First-principles data

We ran HSE06 on monoclinic CuHgO (P2₁/m, No. 11) (on the lattice of InCuO) and found that its calculated direct gap E_g,dir is 0.818 eV.
We ran r²SCAN+D3(BJ) on trigonal AlGa₃TeSe₃ (P3m1, No. 156) and found that its calculated band gap is 0.94 eV.
We ran PET-OMAD-S (machine-learned potential) on chalcopyrite CdSiAs₂ (+1% uniaxial strain along [001]) and found that its E_strained − E_unstrained is 0.407 meV atom⁻¹ and its applied uniaxial stress (σ > 0 for tension) is 0.536 GPa.
We ran WC on hexagonal AlAgMg₂ (P6₃/mmc, No. 194) (on the lattice of Mg2CuAl) and found that its density of states within about 0.2 eV of the Fermi energy is 0.282 states/eV per atom.
When cubic CaRbH₃ (Pm3̄m, No. 221) is calculated with GW (G0W0@PBE), the calculated band gap is 5.85 eV.
We ran PET-OMat-S (machine-learned potential) on TiCo2RuSi5 (P3m1) (remark: doubtful: it relaxed to a cell whose proportions differ from the given one's by over 8%) and found that its lowest zone-center optical phonon frequency (negative if imaginary) is 98.06 cm-1.
We ran MACE-MPA-0 (machine-learned potential) on tetragonal InAgSb (I4mm, No. 107) and found that its formation energy from the elements is 0.08 eV/atom.
When monoclinic AuPtO₂ (P2/m, No. 10) (-2% uniaxial strain along [001]) is calculated with HSE06, the calculated band gap is 0.00 eV.
We ran LDA on La2Ni2SnSiAs2 (P4mm) and found that its calculated band gap is 0.00 eV.
We ran EAM (force field) on trigonal Al₆CuNi₃ (P3m1, No. 156) and found that its Voigt–Reuss–Hill shear modulus is 12.22 GPa, its E_Hill is 35.01 GPa, its elastic modulus C11 is 104.6 GPa, its elastic modulus C12 is 95.65 GPa, its elastic modulus C13 is 62.55 GPa and its elastic modulus C33 is 126.1 GPa.
When orthorhombic HgMg₅STe₅ (Pmm2, No. 25) (on the lattice of Cd5HgSTe5) is calculated with HSE06, the average distance from each atom to its closest neighbor is 2.772 Å and the average nearest-neighbor distance at the 4-coordinate Mg site is 2.782 Å.
We ran PBEsol+SOC on orthorhombic Ti₂WHfSi₄ (Pmm2, No. 25) (at 12 GPa) and found that its density of states within about 0.2 eV of the Fermi energy is 0.466 states/eV per atom.
When tetragonal Au₄Ni₄Zr (I4/mmm, No. 139) is calculated with r2SCAN, the density is 13.91 g/cm3, the average distance from each atom to its closest neighbor is 2.615 Å, the length of lattice vector a is 8.083 Å, the c lattice constant is 4.070 Å and the average nearest-neighbor distance at the 12-coordinate Ni site is 2.731 Å.
When monoclinic NiCo₈Ir₂ (C2/m, No. 12) is calculated with PBEsol, the V/N is 11.1 A^3/atom.
We ran PET-OMat-S+D3(BJ) (machine-learned potential) on InGa3N4 (R3m) (+3% shear strain between [0001] and [1-100]) and found that its E_strained − E_unstrained is 2.678 meV atom⁻¹ and its τ is 2.273 GPa.
When tetragonal AlCa₂BaO₄F (I4/mcm, No. 140) is calculated with HSE06, the calculated band gap is 6.42 eV.
When akimotoite (MgSiO₃) (R3̄, No. 148) (-1.5% biaxial strain in the (11-20) plane) is calculated with HSE06+BSE, the reflectance (589 nm) is 7.961 %, the index of refraction at 589 nm is 1.786, the index of refraction at 193 nm is 2.024 and the imaginary refractive index (193 nm) is 0.000. In experiments on unstrained MgSiO3 (clinoenstatite), the refractive index is 1.654 (at 589 nm, single listed index).
We ran LDA on tetragonal GaCo₂Ir₂Cr₂Si (P4̄m2, No. 115) and found that its V/N is 12.1 A^3/atom.
We ran rVV10 on monoclinic C₅H₅FIN (P2₁/m, No. 11) and found that its formation energy from the elements is -0.30 eV/atom.
We ran r²SCAN+D3(BJ) on monoclinic Ti₂TaS₂Se₄ (Cm, No. 8) and found that its minimum first-shell coordination distance d_min of Ta is 2.430 Å and its longest center-to-vertex distance in the Ta coordination polyhedron is 2.591 Å.
When monoclinic InNiY (C2/m, No. 12) is calculated with PET-OMat-S (machine-learned potential) (remark: without LO-TO splitting), the maximum zone-center phonon frequency (no LO-TO splitting) is 199 cm-1.
When tetragonal Ga₄Mo₃Mn (P4/mmm, No. 123) is calculated with PET-OMat-S (machine-learned potential) (remark: not the ground state), the Voigt–Reuss–Hill shear modulus is 41.21 GPa, the E_Hill is 112.3 GPa, the elastic modulus C11 is 154.7 GPa, the elastic modulus C12 is 136.4 GPa, the elastic modulus C13 is 96.86 GPa and the elastic modulus C33 is 264.2 GPa.
When Zr3Pd4As4 (I-42m) is calculated with HSE06 (remark: doubtful: it includes the strain energy of another functional's geometry), the formation energy from the elements is -0.94 eV/atom.
We ran LDA on orthorhombic CrTi₃CN (Amm2, No. 38) (spins 120° spiral) and found that its density of states within about 0.4 eV of the Fermi energy is 0.600 states/eV per atom, its largest atomic spin magnetic moment is 0.240 μB and its energy relative to the ferromagnetically initialized state is -1.202 meV per Cr atom.
We ran r2SCAN on trigonal Bi₂CF₂ (P3̄m1, No. 164) (on the lattice of Y2CF2) and found that its Voigt–Reuss–Hill shear modulus is 45.44 GPa, its E_Hill is 125.9 GPa, its elastic modulus C11 is 220.7 GPa, its elastic modulus C12 is 164.2 GPa, its elastic modulus C13 is 153.4 GPa and its elastic modulus C33 is 269.2 GPa.
We ran r²SCAN+rVV10 on C10H7F2N3O (P-1) (at 1.5 GPa) and found that its V/N is 9.0 A^3/atom. Measurements on C10H7F2N3O (P-1) at ambient pressure find a volume of 10.66 Å³/atom (294 K, diffraction).
When orthorhombic NTe (Cmcm, No. 63) is calculated with r²SCAN+rVV10, the length of lattice vector a is 3.360 Å, the lattice parameter b is 10.63 Å, the c lattice constant is 4.217 Å, the density is 6.247 g/cm3 and the average distance from each atom to its closest neighbor is 1.980 Å.
When tetragonal Al₅N₄P (I4̄m2, No. 119) is calculated with vdW-DF2, the calculated band gap is 0.00 eV.
We ran r2SCAN on tetragonal Cu₂CaSrF₈ (I422, No. 97) and found that its V/N is 13.3 A^3/atom.
When monoclinic AlCo₃WTi₂Ge₂ (Pm, No. 6) is calculated with BEEF-vdW, the magnetic moment is 0.07 μ_B/atom.
When monoclinic FeSbTe (P2₁/c, No. 14) is calculated with HSE06, the V/N is 19.9 A^3/atom.
When rhombohedral Zn₃Hg₂SSe₄ (R3m, No. 160) (on the lattice of Cd2Zn3SSe4) is calculated with r2SCAN, the calculated direct gap E_g,dir is 0.431 eV.